First-principles data

formula  functional  Lu spin magnetic moment ms [Bohr magnetons]  Fe spin magnetic moment ms [Bohr magnetons]  observed
cubic Laves phase LuFe2  vdW-DF2  0.27  1.87  ordered moment 1.69 μB (polycrystal, for Fe, 4.2 K, 57Fe spin-echo NMR)